First-principles data

According to PET-OMat-S (machine-learned potential), Co3 Se4 V1 (space group P-43m) has a volume of 19.8 Å^3/atom.
At the DFT (PBEsol) level, Au6LiAgZn4 (space group I4/mmm) shows a volume of 15.5 Å^3/atom.
At the r2SCAN+D3(BJ)-ATM level, kotulskite (PdTe) ((10-10) biaxial strain, ε = +2.4%) shows a volume of 21.8 Å^3/atom. Experimentally, unstrained PdTe (P63/mmc) has a volume of 21.17 Å³/atom (diffraction).
At the DFT (r2SCAN) level, In1 Li3 (space group Fm-3m) (3 GPa) shows a volume of 16.6 Å^3/atom.
At the r2SCAN-L level, P1 Te1 (space group I4/mmm) shows a volume of 25.6 Å^3/atom.
At the hybrid DFT (HSE06) level, Ga5 Zn1 Zr2 (space group Cmmm) shows a volume of 17.3 Å^3/atom.
At the DFT-LDA level, NbIrSn (space group F-43m) shows a volume of 19.3 Å^3/atom.
According to DFT (r2SCAN), Pb3CdTe4 (space group Cmmm) has a volume of 33.1 Å^3/atom.
According to DFT (PBEsol), As2 Ga1 In4 P3 (space group R3m) (-1.5% [11-20] uniaxial strain) has a volume of 25.2 Å^3/atom.
At the SevenNet-l3i5+D3(BJ) (machine-learned potential) level, BaCaF2 (space group R-3m) (+0.8% uniaxial strain along [11-20]) shows a volume of 25.2 Å^3/atom.
According to AM05, Al1 Li1 O2 (space group I-42d) has a volume of 10.2 Å^3/atom. In the lab, Al1 Li1 O2 (P41212) shows a volume of 10.52 Å³/atom (diffraction).
According to OFR2, Pd1 V4 (space group I4/mmm) has a volume of 13.4 Å^3/atom.
According to MACE-MPA-0 (machine-learned potential), Au1 Pd1 Si2 Sr1 (space group I-4m2) (-1.2% [110] uniaxial strain) has a volume of 19.4 Å^3/atom.
According to PET-OMAD-S (machine-learned potential), Au2 Pt3 (space group P-3m1) ((11-20) biaxial strain, ε = +3%) has a volume of 16.3 Å^3/atom.
According to AM05, As1 B1 In3 Sb3 (space group R3m) has a volume of 29.4 Å^3/atom.
According to DFT (PBEsol), P1 Pd1 Sr1 (space group P63/mmc) has a volume of 21.4 Å^3/atom.
At the MACE-MPA-0 (machine-learned potential) level, L12 NiAu3 (space group Pm-3m) shows a volume of 16.3 Å^3/atom.
At the DFT-LDA level, Au2GeSe3 (space group Cc) shows a volume of 22.6 Å^3/atom.
At the MS0 level, Al3 Cu1 Ni1 Pd1 Y3 (space group P-6) shows a volume of 19.0 Å^3/atom.
According to r2SCAN+SOC, 1:2 ordered perovskite Ba3CaTa2O9 has a volume of 14.7 Å^3/atom.
According to PET-OMAD-S (machine-learned potential), As1 La1 Ru2 Si1 (space group I4mm) has a volume of 17.8 Å^3/atom.
At the hybrid DFT (HSE06) level, Ba3 F1 In1 O4 (space group I4/mcm) shows a volume of 18.1 Å^3/atom.
According to MACE-MPA-0 (machine-learned potential), Al1 In3 N3 P1 (space group P3m1) has a volume of 16.6 Å^3/atom.
According to DFT-LDA, Mg2AlSn (space group I4/mmm) has a volume of 20.5 Å^3/atom.